First-principles data

Calculations on Mg2YSnN (space group P4/mmm) with vdW-DF3-opt1 yield a calculated band gap of 0.00 eV. With TASK, we obtain for Ba3SiS4O (space group R3m) a calculated band gap of 4.42 eV. With HSE06, we obtain for Ta2NbSi (space group Ama2) (+0.5% biaxial strain in the (010) plane) a calculated band gap of 0.00 eV. With TASK, we obtain for Ba4Li3AgAs4 (space group Imm2) (on the lattice of Ba4Li3AgP4) a calculated band gap of 1.52 eV. Calculations on ZrTi3Te8 (space group R-3m) (-1.5% uniaxial strain along [1-100], other dimensions held) with r2SCAN+D3(BJ) yield a calculated band gap of 0.00 eV. Calculations on Pd8TeS (space group P-4) with rMS-RPBEl yield a calculated band gap of 0.00 eV. Calculations on BeMg2Zn2Te5 (space group R3m) (-2.4% uniaxial strain along [1-100]) with HSE06 yield a calculated band gap of 2.58 eV. Experiment gives Mo0.5W0.5Se2 (monolayer, P63/mmc) an optical gap of 1.63 eV (monolayer, 12 K, photoluminescence). Calculations on WMoSe4 (space group Cm) (at 4 GPa) with HISS yield a calculated band gap of 1.25 eV. Calculations on RuMn (space group R-3m) (on the lattice of NiMn) with HSE06 yield a calculated band gap of 0.00 eV. When N2 (Pa-3) is measured, the optical gap is 8.5 eV (film, 6 K, VUV absorption). With HSE06+D3, we obtain for N (nitrogen) (space group P6_3/mmc) a calculated band gap of 9.24 eV. With PBEsol+SOC, we obtain for CrSnO2 (space group P6_3/mmc) a calculated band gap of 0.00 eV. Calculations on HfZrSi4C6 (space group Cm) with HSE06 yield a calculated band gap of 1.17 eV. With r2SCANh+SOC, we obtain for ordered SnW0.5Mo0.5S4 (space group P3m1) a calculated band gap of 0.32 eV. Calculations on In4GaNSb4 (space group R3m) with PBEsol yield a calculated band gap of 0.00 eV. With PBEsol, we obtain for Cd2BeS2Te (space group P3m1) a calculated band gap of 0.00 eV. Calculations on BeInAlS4 (space group I-4) with RS-DDH yield a calculated band gap of 3.78 eV. Calculations on ZrTaSnS6 (space group P3m1) (on the lattice of ZrTaSnSe6) with HSE06+D3(BJ) yield a calculated band gap of 0.00 eV. Calculations on Nb2CSeTe (space group Cm) with HSE03 yield a calculated band gap of 0.00 eV. Calculations on TiPtSi (space group F-43m) with DD-RSH-CAM yield a calculated band gap of 1.51 eV. With TASK, we obtain for Sb2Se2Te (space group R3m) (+0.5% uniaxial strain along [0001]) a calculated band gap of 0.57 eV. With HSE12, we obtain for Cs2RbIrCl6 (space group Fm-3m) a calculated band gap of 4.13 eV. With rSCAN, we obtain for Cs4AuI2Cl (space group P2/m) a calculated band gap of 3.76 eV. Calculations on TiZn5 (space group P2/m) with HISS yield a calculated band gap of 0.00 eV. Calculations on LiGeN (space group P63mc) with r2SCANh yield a calculated band gap of 2.37 eV.